Calculated properties

tantalum oxide (TaO) (space group Pm-3m, No. 221) by r2SCAN → shear modulus μ 180 GPa, elastic modulus 445 GPa
Ti2CuAl3 intermetallic (space group R-3m, No. 166) by r2SCAN → largest site-resolved magnetic moment 0.73 Bohr magnetons, saturation magnetic polarisation J_s 0.23 T, absolute spin polarisation at the Fermi level 41 %, FM stabilisation energy against the most favourable competing order 13 meV per magnetic atom
rubidium silver vanadium selenide (Rb2AgVSe4) (space group Fddd, No. 70) by r²SCAN+rVV10 → compression modulus 20 GPa
INb16O80V15 (space group Cm, No. 8) by r2SCAN → formation enthalpy -2.64 eV atom⁻¹
Ag8Cu8HfSe32Sn8Zn7 (space group P1, No. 1) by r²SCAN+rVV10 → mass per unit volume 5.80 g/cm3, energy relative to competing phases 63 meV per atom, cohesive energy (E_coh) 3.41 eV atom⁻¹
K3S3Sb (space group P213, No. 198) by r2SCAN → mass per unit volume 2.60 g/cm3, energy relative to competing phases -108 meV per atom, cohesive energy (E_coh) 3.16 eV atom⁻¹
zirconium thallium carbide (Zr3TlC2) (space group P63/mmc, No. 194) by r2SCAN → volume 16.7 Å3/atom
Mn3Ga2Al2 intermetallic (space group C2/m, No. 12), (112) face by RPBE (remark: on (112), next to Mn, at a higher saddle than the lowest, with the bond at 1.22 Å) → RPBE transition-state energy for H2 dissociation 0.07 eV
theta-CuAl2 (space group I4/mcm), (110) surface by RPBE → nitrogen adsorption energy calculated with the RPBE functional -0.58 eV
Zr3Co intermetallic (space group P-3m1, No. 164), (10-11) face by r2SCAN → electron work function 3.67 eV
manganese gallium tin carbide (Mn6GaSnC2) (space group P4/mmm, No. 123) by r2SCAN → shear modulus μ 65 GPa, elastic modulus 161 GPa
Ca3Ni6SiB2 (space group R-3m) by r2SCAN → compression modulus 116 GPa
MgGeAs2 (space group I-42d) by r2SCAN → DFT-r2SCAN H2O adsorption energy -1.35 eV
AgBO4Zn2 (space group I-42m, No. 121) by HSEsol → theoretical direct gap E_g^dir 3.07 eV, theoretical electronic band gap E_g with SOC included 2.03 eV, mass per unit volume 6.41 g/cm3, energy relative to competing phases 47 meV per atom
CaYCuSe3 (space group Cmcm) by HSE06 → theoretical direct gap E_g^dir 2.11 eV
Ag7Al3 intermetallic (space group C2/m, No. 12) by r2SCAN → theoretical E_g 0.00 eV
As2Ga4GeTe (space group I-42m, No. 121) by r²SCAN+rVV10 → formation enthalpy -0.32 eV atom⁻¹
MgTa2O6 (space group P42/mnm), no spin by r2SCAN → formation enthalpy -3.13 eV atom⁻¹
aluminum hafnium nitride (AlHf3N2) (space group P63/mmc, No. 194), (10-12) face by r2SCAN → electron work function 3.52 eV
AgInSeS (space group I212121) by r2SCAN → mass per unit volume 5.29 g/cm3, energy relative to competing phases 3 meV per atom, cohesive energy (E_coh) 3.24 eV atom⁻¹
CsHS (space group I4/m, No. 87) by r²SCAN+rVV10 → shear modulus μ 12 GPa, elastic modulus 29 GPa
copper vanadium oxide (Cu23VO24) (space group P-1, No. 2) by r²SCAN+U → volume 10.4 Å3/atom
nickel boride (Ni3B) (space group Pnma, No. 62), oxygen interstitial defect by r2SCAN → binding energy E_b of one inserted O atom -0.39 eV, ΔV on adding one O atom 8.6 Å³, change in total magnetic moment of the cell on adding one O atom 0.00 Bohr magnetons
monoclinic TaTe2 (space group C2/m, No. 12) by rev-vdW-DF2 → volume 26.4 Å3/atom; vs experiment: volume = 26.32 Å³/atom (diffraction)